First-principles data

formula  symmetry  case  functional  average volume per atom [Å3/atom]  lab value
anti-CdI2-type Ta2C  -  (0001)-plane biaxial strain: +1%  PET-OMat-S (machine-learned potential)  14  unstrained Ta2C (P-3m1): volume 13.77 Å³/atom (293 K, diffraction)
Ga3NP2  P3m1  -  r2SCAN  17  -
ZnIn2S4 (zinc indium sulfide)  Fd-3m, #227  -1.6% uniaxial strain parallel to [111]  PET-OMAD-S (machine-learned potential)  21  unstrained ZnIn2S4 (Fd-3m): volume 21.21 Å³/atom (diffraction)
intermetallic Li2AgSn  F-43m, #216  -  PBEsol+D3(BJ)  16  volume 17.58 Å³/atom (diffraction)
face-centered cubic Au  -  +0.8% uniaxial strain parallel to [001]  PBE  18  unstrained Au (Fm-3m): volume 16.88 Å³/atom (293 K, diffraction)
MgSiO3  C2/m, #12  +2.25% uniaxial strain parallel to [010]  rigid-ion Morse (force field)  10  unstrained MgSiO3 (Pbca): volume 10.42 Å³/atom (diffraction)
Ta3Mo2CrN6 (tantalum molybdenum chromium nitride)  P3m1, #156  -  MACE-MPA-0 (machine-learned potential)  10  -
HfCrN2  P4/mmm  -  PET-OMat-S (machine-learned potential)  11  -
intermetallic Fe3Al  Fm-3m, #225  pressurized to 12 GPa  PBEsol  11  -
perovskite BaZrS3  -  -  PET-OMAD-S (machine-learned potential)  24  -
ordered CuIn0.5Ga0.5O2  P2/m, #10  -3% uniaxial strain parallel to [100]  revPBE+D3(BJ)  12  -
TaInS2  P-6m2  -  PBE  22  -
hcp Cu  -  -  EAM (force field)  12  Cu (Fm-3m): volume 11.79 Å³/atom (293 K, diffraction)
intermetallic MnFeCo6  P4/mmm, #123  pressurized to 6 GPa  MACE-MPA-0 (machine-learned potential)  11  -
intermetallic TbNdNi2Cd8  Cmmm, #65  -  PBE  22  -
BaMn2SnO6  P4/mmm  -  PBEsol  11  -